Simulation summary

pretulite (scandium(III) phosphate)
functional: GGA-PBEsol
density: 3.703 g/cm³
mean distance to the nearest neighbour: 1.646 Å
lattice constant a: 6.585 Å
lattice constant c: 5.787 Å
mean distance from the Sc site to its 8 nearest neighbours: 2.201 Å
measured: density = 3.7 g/cm³ (tetragonal), a = 6.578, c = 5.79 Å (tetragonal)

Cd1 H2 O2 (P-3m1)
functional: r2SCAN+D3(BJ)
density: 4.987 g/cm³
mean distance to the nearest neighbour: 1.236 Å
lattice constant a: 3.512 Å
lattice constant c: 4.565 Å
mean distance from the Cd site to its 6 nearest neighbours: 2.312 Å
measured: density = 4.81 g/cm³ (β, C6 type, directly measured density, not X-ray), a = 3.48, c = 4.67 Å (CdI2 type)

A15 V3Ir
functional: r²SCAN
density: 10.65 g/cm³
mean distance to the nearest neighbour: 2.448 Å
lattice constant a: 4.756 Å
mean distance from the Ir site to its 12 nearest neighbours: 2.659 Å
measured: a = 4.785 Å (Cr3Si type)

Be2 Ca1 P2 (P-3m1)
functional: GGA-PBEsol
density: 2.548 g/cm³
mean distance to the nearest neighbour: 2.349 Å
lattice constant a: 3.715 Å
lattice constant c: 6.547 Å
mean distance from the Be site to its 4 nearest neighbours: 2.230 Å
measured: a = 3.76, c = 6.641 Å (Guinier X-ray powder diffraction)